AgYSe₂ (P3m1, trigonal) by DFT-PBEsol (remark: without LO-TO splitting) => top optical phonon 213 cm⁻¹
CdHgSeTe (R3m, rhombohedral) by Stillinger-Weber (force field) (remark: without LO-TO splitting) => top optical phonon 240 cm⁻¹
PtAl (P6̄m2, hexagonal) by DFT-PBE (remark: without LO-TO splitting) => top optical phonon 311 cm⁻¹
HfZrO4 (P-4m2) by DFT-r2SCAN (remark: without LO-TO splitting) => top optical phonon 660 cm⁻¹
InGaSeTe (P6̄m2, hexagonal) by PBE+D3(BJ) (remark: without LO-TO splitting) => top optical phonon 288 cm⁻¹
rock-salt HfN (Fm-3m), -1% biaxial strain in the (001) plane by PET-OMat-S (machine-learned potential) (remark: without LO-TO splitting) => top optical phonon 501 cm⁻¹
TaNbC2 (R-3m), +2.25% uniaxial strain along [0001] by DFT-PBEsol (remark: without LO-TO splitting) => top optical phonon 658 cm⁻¹
CuAl (Pm3̄m, cubic) by EAM (force field) (remark: without LO-TO splitting) => top optical phonon 240 cm⁻¹
YNb (P6̄m2, hexagonal) by PET-OMAD-S (machine-learned potential) (remark: without LO-TO splitting) => top optical phonon 157 cm⁻¹
CoPt₂RuSi₄ (Pm, monoclinic) by SevenNet-0 (machine-learned potential) (remark: without LO-TO splitting) => top optical phonon 344 cm⁻¹
LiIrSc₂ (Fm3̄m, cubic) by DFT-PBEsol (remark: without LO-TO splitting) => top optical phonon 401 cm⁻¹
Pb₂AlNbO₆ (Pmm2, orthorhombic) by MACE-MPA-0 (machine-learned potential) (remark: without LO-TO splitting) => top optical phonon 651 cm⁻¹
YGaAl₂N₄ (P3m1, trigonal) by PET-OMat-S (machine-learned potential) (remark: without LO-TO splitting) => top optical phonon 794 cm⁻¹
CaH₂ (P4₂/mnm, tetragonal), at 16 gigapascals by DFT-PBE (remark: without LO-TO splitting) => top optical phonon 1571 cm⁻¹
Cu2O (Pn-3m), +1.5% uniaxial strain along [111] by PET-OMat-S (machine-learned potential) (remark: without LO-TO splitting) => top optical phonon 634 cm⁻¹ [lab value: unstrained Cu2O (Pn-3m): highest zone-centre phonon = 79 meV (Γ4- (Γ15-) mode)]
Pt₂Cu₃ (P6₃/mmc, hexagonal) by PET-OMat-S (machine-learned potential) (remark: without LO-TO splitting) => top optical phonon 205 cm⁻¹
SiGe (R3̄m, rhombohedral), +2% axial strain in the [112̄0] direction by PET-OMat-S (machine-learned potential) (remark: without LO-TO splitting) => top optical phonon 457 cm⁻¹ [lab value: Si0.5Ge0.5 (diamond-type random alloy, Fd-3m): highest zone-centre phonon = 490 cm⁻¹ (film, 300 K, Raman scattering)]
HgSnCO (R3m, rhombohedral), [11̄00], [0001] shear strain component = +1.8% by MACE-MPA-0 (machine-learned potential) (remark: without LO-TO splitting) => top optical phonon 559 cm⁻¹
K₂SrC₂O₆ (R3̄m, rhombohedral) by MACE-MPA-0 (machine-learned potential) (remark: without LO-TO splitting) => top optical phonon 1371 cm⁻¹
Ga₂AlSb₃ (Imm2, orthorhombic), under uniaxial strain of +3% in the [100] direction, other dimensions fixed by MACE-MPA-0 (machine-learned potential) (remark: without LO-TO splitting) => top optical phonon 271 cm⁻¹
ScInN₂ (C2/m, monoclinic) by DFT-PBEsol (remark: without LO-TO splitting) => top optical phonon 583 cm⁻¹
MgCdPI (P3m1, trigonal), +1% equibiaxial strain in (0001) by DFT (LDA) (remark: without LO-TO splitting) => top optical phonon 398 cm⁻¹
HfZr (P6̄m2, hexagonal), ε_biax = -4.5% in the (0001) plane, all other strains zero by DFT-PBEsol (remark: without LO-TO splitting) => top optical phonon 171 cm⁻¹
zircon-type ScPO₄ by DFT-r2SCAN (remark: without LO-TO splitting) => top optical phonon 1082 cm⁻¹
SiSb₂O₇ (P6₃/m, hexagonal) by DFT-r2SCAN (remark: without LO-TO splitting) => top optical phonon 1024 cm⁻¹
wurtzite BAs (P63mc), +2% biaxial strain in the (0001) plane by DFT-PBE (remark: without LO-TO splitting) => top optical phonon 673 cm⁻¹ [lab value: unstrained BAs (zinc blende, F-43m): highest zone-centre phonon = 697.7 cm⁻¹ (single crystal, Raman spectroscopy)]
Cu₂TeSe (P6̄m2, hexagonal), -3% equibiaxial strain in (0001) by MACE-MPA-0 (machine-learned potential) (remark: doubtful: it relaxed to a cell whose proportions differ from the given one's by over 8%; without LO-TO splitting) => top optical phonon 139 cm⁻¹
VZr₂NbSi₄ (Pmmm, orthorhombic) by DFT-PBE (remark: without LO-TO splitting) => top optical phonon 371 cm⁻¹
CdZn₃Se₂Te₂ (P4̄m2, tetragonal) by MACE-MPA-0 (machine-learned potential) (remark: without LO-TO splitting) => top optical phonon 200 cm⁻¹
InGaNSb (Pmm2, orthorhombic) by SevenNet-0 (machine-learned potential) (remark: doubtful: it relaxed to a cell whose proportions differ from the given one's by over 8%; without LO-TO splitting) => top optical phonon 340 cm⁻¹
Li5Cl4Br (I4/mmm), at 16 GPa by PET-OMAD-S (machine-learned potential) (remark: without LO-TO splitting) => top optical phonon 482 cm⁻¹ [lab value: LiBr0.2Cl0.8 (alloy, Fm-3m): highest zone-centre phonon = 189 cm⁻¹ (film, 295 K, far-infrared transmission minimum)]
ZnTe (F4̄3m, cubic), ε_biax = +2.4% in the (001) plane, all other strains zero by Stillinger-Weber (force field) (remark: without LO-TO splitting) => top optical phonon 269 cm⁻¹ [lab value: unstrained ZnTe (zinc blende, F-43m): highest zone-centre phonon = 177 cm⁻¹ (single crystal, 300 K, off-resonance Raman)]